Computed values

crystal  symmetry  case  method  formation energy [eV/atom]  experiment
Lu2ZrS  R-3m, No. 166  -  r2SCAN meta-GGA  -0.97  -
LiV4N5  C2/m, No. 12  -  GGA-PBEsol  -1.17  -
Na3N  P6/mmm  -  r2SCAN meta-GGA  0.21  -
CsNb2HO5  P4_1, No. 76  -  r2SCAN meta-GGA  -2.44  -
KTa3S6  R-3, No. 148  -  r2SCAN+rVV10  -1.27  -
Na4TlSe  Cmcm, No. 63  spin-paired calculation  r2SCAN+rVV10  -0.66  -
elpasolite Cs2NaSbCl6  -  -  HSE06+D3  -1.79  -
Hf2GeTe2  P-3m1, No. 164  -  r2SCAN+rVV10  -0.86  -
NbAuB  Cmcm, No. 63  -  r2SCAN meta-GGA  -0.50  -
YSiCl  P-3m1, No. 164  -  r2SCAN+rVV10  -1.58  -
InTe  R3m, No. 160  -  r2SCAN+rVV10  -0.44  InTe (I4/mcm): formation enthalpy = -71.2 kJ/mol (298.15 K, direct synthesis in a calorimetric bomb)
NaBaSiP2  Fmmm, No. 69  -  r2SCAN meta-GGA  -0.65  -